Crystal, Space group, Case, Method, Remark, Result, measured
FeMoPBi, No. 156, -, PBEsol, -, V/N 16.2 A^3/atom, -
alpha-quartz SiO2, P3221, +1.2% biaxial strain in the (0001) plane, PBE, doubtful, harmonic average of the effective mass of holes over crystal directions 3.309 m0, -
Sc5InN6, C2/m, +1% biaxial strain in the (001) plane, PBE, -, a-axis lattice constant 16.84 angstrom; unit-cell edge length b 3.256 angstrom; c lattice constant 5.552 angstrom; mass density 4.907 g/cm^3; average nearest-neighbor distance 2.245 angstrom; minimum distance from In to its nearest neighbors 2.322 angstrom, -
thortveitite-type Mg2As2O7, -, -, HSE06@PBE, -, calculated bandgap 5.15 eV, -
SnSSe, -, sheet, PBEsol, doubtful, ionization potential (IP) 6.29 eV, -
SnC6, No. 191, -, PET-OMat-S (machine-learned potential), doubtful: it relaxed to a cell whose proportions differ from the given one's by over 8%; without LO-TO splitting, highest-frequency Γ mode without LO–TO splitting 1632 cm⁻¹, -
Sc4Se3Te3, C2, -, PW91, -, calculated bandgap 0.69 eV, -
alpha-SnSe, -, "+2.25% uniaxial deformation along [010], cell otherwise fixed", LDA, -, effective mass of electrons 0.15 m0, -
SnI2, -, "free-standing 2D crystal, at the lattice parameters of PbI2", LDA, -, CBM depth below vacuum 4.49 eV, -
NaCl-type TmSb, -, -, r2SCAN+D4, -, calculated bandgap 0.00 eV, -
ZrCoH3, No. 63, -, PBE, -, longest center-to-vertex distance in the Co coordination polyhedron 1.766 angstrom, -
CaCr4O8, No. 166, -, PBEsol, -, E_form -2.17 eV per atom, -
SnReSe4, No. 164, -, LDA, -, density of states N(E) averaged over approximately EF ± 0.2 eV 0.547 states/eV per atom; DOS spin polarization near EF 33.97 %; highest spin magnetic moment among all atomic sites 0.670 μ_B, -
InAgBr2, No. 160, at p = 4 GPa, PBEsol, -, relative volume change -24.91 %, -
NbIr3, No. 221, -, r2SCAN+rVV10, -, density of states N(E) averaged over approximately EF ± 0.2 eV 0.338 states/eV per atom; Fermi velocity averaged over the Fermi surface 6.593 10⁵ m/s; G_VRH 228.7 GPa; Young's modulus E in the Hill approximation 562.8 GPa; c11 581.1 GPa; c12 231.9 GPa, -
MgAl2TiO6, No. 148, -, revPBE, doubtful, effective mass of electrons 2.77 m0, -
Mg4TiSiO8, No. 156, -, r2SCAN, -, harmonic average of the effective mass of holes over crystal directions 2.989 m0, -
CaCl2, -, "free-standing 2D crystal, biaxial strain ε∥ = +1.2%", LDA, -, ionization potential (IP) 8.30 eV, -
TiTaAl6, No. 123, -, PBEsol, -, V/N 15.6 A^3/atom, -
ZrRh, Pm-3m, -, PET-MAD-S 1.6 (machine-learned potential), -, V/N 18.0 A^3/atom, volume = 17.89 Å³/atom (diffraction)
ordered Sc0.25In0.75N, No. 221, +2.4% axial strain in the [111] direction, LDA, -, V/N 12.2 A^3/atom, -
Ag2TaNbO6, No. 148, -, MS2, -, E_form -1.94 eV per atom, -
zinc blende HgSe, No. 216, under biaxial strain of +2.4% in the (111) plane, MACE-MPA-0 (machine-learned potential), without LO-TO splitting, highest-frequency Γ mode without LO–TO splitting 104 cm⁻¹, "unstrained HgSe (F-43m): highest zone-centre phonon = 133 cm⁻¹ (90 K, Raman scattering)"
Zn5SSe2Te2, No. 160, -, SevenNet-l3i5 (machine-learned potential), -, G_VRH 19.00 GPa; Young's modulus E in the Hill approximation 50.83 GPa; c11 81.92 GPa; c12 40.28 GPa; c13 33.28 GPa; c33 93.22 GPa, -